Simulation summary

ZrRb$_2$Cl$_6$ in R$\bar{3}$; HSE06+D3(BJ); mean atomic volume: 28 Å3/atom [observed: ZrRb2Cl6 (Fm-3m): volume = 29.29 Å³/atom (diffraction)]
Ni$_4$PdW in F$\bar{4}$3m; DFT (r2SCAN); mean atomic volume: 12 Å3/atom
CoAgB in P4/nmm; DFT (r2SCAN); crystallographic density D$_x$: 8.652 g/cc; average nearest-neighbor distance ⟨d$_{NN}$⟩: 2.111 Å; unit-cell edge length a: 3.596 Å; lattice constant c: 5.273 Å; mean Ag-site bond distance (CN = 14): 2.769 Å
SnCa$_6$Se$_2$S$_6$ in Fm$\bar{3}$m; DFT-PBEsol; formation energy from the elements: -1.8 eV/atom
SnCd$_5$S$_5$Te in P3m1; DFT (r2SCAN); lowest zone-centre optic mode frequency (negative when imaginary): 15.01 1/cm
RuIrW$_2$ in P4/mmm; DFT-PBEsol; lowest zone-centre optic mode frequency (negative when imaginary): 110.2 1/cm; e-ph resistivity at room temperature (I ∥ ab): 9.695 uOhm cm; phonon resistivity ρ$_{ph}$ parallel to c at room temperature: 15.70 uOhm cm; EPC constant λ: 0.572; electron mean free path λ (300 K): 6.608 nm
Cu$_3$WNbTa in Pm; DFT (r2SCAN); crystallographic density D$_x$: 12.46 g/cc; average nearest-neighbor distance ⟨d$_{NN}$⟩: 2.634 Å; unit-cell edge length a: 4.741 Å; lattice constant b: 2.697 Å; lattice constant c: 6.764 Å; conventional unit-cell parameter β: 92.47 degrees
Ir$_3$AlTa in Cmcm; r²SCAN+SOC; DOS near E$_F$ (about ±0.2 eV): 0.425 states/eV per atom